PBEsol run on InGaAsBi (Pmm2) finished: electronic density of states near the Fermi level (within about 0.4 eV) = 0.114 states/eV per atom
PBE run on fcc Ir (Fm3̄m) finished: electronic density of states near the Fermi level (within about 0.4 eV) = 0.991 states/eV per atom, free-carrier plasma energy averaged over all directions = 10.37 eV, ρ × λ (directional average) = 3.746 10⁻¹⁶ Ω m²; vs observed: Ir (Fm-3m): product of resistivity and mean free path 3.8 10⁻¹⁶ Ω m² (film, 295 K, by Fuchs' model, Fuchs-Sondheimer fit of resistivity against thickness)
PBE0@PBE run on marcasite-type OsP2 (Pnnm) finished: calculated band gap = 2.04 eV; vs observed: band gap 1.2 eV (C18)
AM05 run on CoPd₃SeSTe₂ (P3m1), 1 + 1 superlattice finished: electronic density of states near the Fermi level (within about 0.4 eV) = 0.661 states/eV per atom
HSE06 run on GeSb2Te4, sheet, two layers, turned 180°, Te over Te (remark: doubtful: the step to a band edge, which was taken from another method's bands, may not hold here) finished: work function Φ = 4.14 eV
PET-MAD-S 1.6+D3(BJ) (machine-learned potential) run on ZrS₂, 2D sheet, two layers, turned 180°, S over S finished: interlayer binding energy of the bilayer = 0.235 J/m2
PET-OMat-S (machine-learned potential) run on Ni₂PtPdCo₂ (P3m1), 1 + 1 superlattice finished: formation enthalpy = 0.03 eV/atom
HSEsol run on SnS₂, 2D sheet, two layers, turned 180°, S over S finished: calculated minimum direct band gap = 2.508 eV